First-principles data

When BeAlSiO4(OH) (P21/c) is measured, c = 4.633 Å (euclase, monoclinic, single crystal, 300 K, P21/a setting, single-crystal XRD, on the paper's own axes). When BeAlSiO4(OH) (space group P2_1/c, no. 14) is calculated with B3LYP, the unit cell dimension a is 4.659 Å, the unit-cell parameter b is 14.439 Å, the lattice parameter c is 4.803 Å and the unit-cell angle β is 100.42 degrees.

As measured, In0.5Al0.5P (alloy, F-43m) has a smallest direct gap of 2.61 eV (film, 6e+17 carriers per cm³, p-type cladding layer in laser structure, photoreflectance). We ran G0W0 from r2SCAN on ordered In0.5Al0.5P (space group I-42d, no. 122) (with r2SCAN cell and atomic positions) and found that its calculated band-gap energy is 2.63 eV.

Measurements on B4C (R-3m) find a formation enthalpy of -71 kJ/mol (298 K). When B4C (space group Cm, no. 8) is calculated with MACE-MPA-0 (a learned potential that was trained on PBE), at its own relaxed structure and not DFT's, the formation enthalpy is -0.04 eV per atom.

When K2Te (space group Fm-3m) (on the r2SCAN+rVV10 structure) is calculated with QSGW, the calculated direct band gap is 4.89 eV.

When CdSb-type ZnAs (with r2SCAN cell and atomic positions) is calculated with r2SCANh, the calculated direct band gap is 1.49 eV.

In experiments on InN (P63mc), the bulk modulus is 125.5 GPa (powder, x-ray diffraction in a diamond-anvil cell). We ran optB88-vdW on wurtzite InN and found that its bulk modulus is 125 GPa.

As measured, TiRh3 (Pm-3m) has a Debye temperature of 526 K (calorimetric). When L12 TiRh3 is calculated with BEEF-vdW, the longitudinal sound velocity is 6.11 km s⁻¹, the transverse sound speed cT is 3.48 km s⁻¹ and the Debye temperature (ΘD) is 469 K.

In the lab, ZrO2 (P42/nmc) shows a volume of 11.16 Å³/atom (diffraction). When ZrO2 (space group P4_2/nmc, no. 137) is calculated with r2SCAN0, the atomic volume is 11.1 Å³ per atom.

We ran PBE+U on CdCl2-type NiI2 and found that its electronic contribution to the dielectric constant is 4.90.

As measured, TlI (Cmcm) has a band gap of 2.8 eV. We ran B3LYP on CsCl-type TlI (space group Pm-3m, no. 221) and found that its calculated direct band gap is 3.32 eV.

We ran HSE06+D3 on sulvanite Cu3NbSe4 and found that its atomic volume is 21.5 Å³ per atom.

When Y2C electride (space group R-3m) is calculated with GGA-PBEsol, the total magnetic moment per atom is 0.13 μ_B/atom.

As measured, CsDyCdSe3 (Cmcm) has a volume of 31.00 Å³/atom (153 K, diffraction). We ran HSE06 hybrid DFT on CsDyCdSe3 (space group Cmcm, no. 63) and found that its atomic volume is 32.3 Å³ per atom.

Measurements on VCl3 (R-3) find a formation enthalpy of -580.8 kJ/mol (298 K, standard value quoted from the CRC Handbook). We ran BEEF-vdW on VCl3 (space group R-3, no. 148) and found that its formation enthalpy is -1.41 eV per atom.

Experimentally, Tl6SeI4 (P4/mnc) has a band gap of 1.86 eV. We ran OFR2 on Tl6SeI4 (space group P4/mnc, no. 128) and found that its calculated band-gap energy is 1.55 eV.

Measurements on CoPt3 (Pm-3m) find a C11 of 297 GPa (L12 ordered (Cu3Au type), single crystal, 300 K, inelastic neutron scattering). We ran r2SCAN+D4 on L12-ordered CoPt3 and found that its G_iso is 99.7 GPa, its polycrystalline Young's modulus E is 264 GPa, its Poisson's ratio (polycrystalline average) is 0.324, its elastic constant C11 is 348 GPa, its elastic constant C12 is 201 GPa and its elastic constant C13 is 201 GPa.

When Bi4O3(BO3)2 (space group P21/c) is calculated with HSE06 hybrid DFT, the electronic contribution to the dielectric constant is 4.63.

In the lab, RbInS2 (C2/c) shows a volume of 29.33 Å³/atom (diffraction). We ran r2SCAN+D4 on RbInS2 (space group C2/c, no. 15) and found that its atomic volume is 29.7 Å³ per atom.

In experiments on PtAs2 (Pa-3), the formation enthalpy is -176 kJ/mol, or -0.607 eV per atom (give or take 0.051, at 298 K, from decomposition pressures by torsion effusion). We ran BLYP on pyrite-type PtAs2 and found that its formation enthalpy is -0.40 eV per atom.

In experiments on NaMnF3 (Pnma), the volume is 12.76 Å³/atom (diffraction). We ran BLYP on perovskite NaMnF3 and found that its atomic volume is 13.4 Å³ per atom.

When Cr2GeC MAX phase is calculated with LAK, the atomic volume is 12.5 Å³ per atom.

When NaBa4Sb3O12 (space group Im-3m, no. 229) is calculated with B3LYP (remark: of the electrons alone, at long wavelengths), the refractive index is 1.95 and the birefringence magnitude is 0.000.

As measured, Na2MnGe2Se6 (I4/mcm) has a = 7.772, c = 19.077 Å (153 K, diffraction). We ran revPBE+D3 on Na2MnGe2Se6 (space group I4/mcm) (remark: D3 may have made this false) and found that its unit cell dimension a is 7.542 Å and its lattice parameter c is 18.659 Å.

We ran revPBE on Na2WO4 (space group Fd-3m) and found that its electronic contribution to the dielectric constant is 2.70.

We ran optB88-vdW on Fe2MnGa (space group Fm-3m) (remark: in its own antiferromagnetic order) and found that its total magnetic moment per atom is 0.00 μ_B/atom.

Measurements on NdPO4 (P21/c) find a volume of 12.14 Å³/atom (diffraction). When monazite-(Nd) (NdPO4) is calculated with vdW-DF-cx, the atomic volume is 12.2 Å³ per atom.

As measured, CrN (Fm-3m) has a Young's modulus of 400 GPa (B1-NaCl). As measured, CrN (Fm-3m) has a Poisson's ratio of 0.22 (film) and a C11 of 540 GPa (film, X-ray diffraction strain analysis of a polycrystalline coating). We ran r2SCAN+D3 on rock-salt CrN and found that its G_iso is 198 GPa, its polycrystalline Young's modulus E is 478 GPa, its Poisson's ratio (polycrystalline average) is 0.209, its elastic constant C11 is 630 GPa, its elastic constant C12 is 95.9 GPa and its elastic constant C13 is 95.9 GPa.

When NbC (Fm-3m) is measured, the volume is 11.16 Å³/atom (diffraction). When rock-salt NbC (space group Fm-3m) is calculated with OFR2, the atomic volume is 11.2 Å³ per atom.

We ran r2SCAN+D3 on Cu12Sb4S13 tetrahedrite and found that its total magnetic moment per atom is 0.07 μ_B/atom.

When chalcopyrite CuGaTe2 is calculated with vdW-DF3-opt2, the elastic constant C33 is 71.1 GPa, the elastic constant C44 is 32.6 GPa and the elastic constant C66 is 32.8 GPa.

When Bi3(TeO6)(BO3) (space group P6_3, no. 173) is calculated with LAK, the formation enthalpy is -1.59 eV per atom.

When Bi2ZnB2O7 (space group Pba2, no. 32) is calculated with RPBE (remark: of the electrons alone, at long wavelengths), the refractive index is 2.12 and the birefringence magnitude is 0.0890.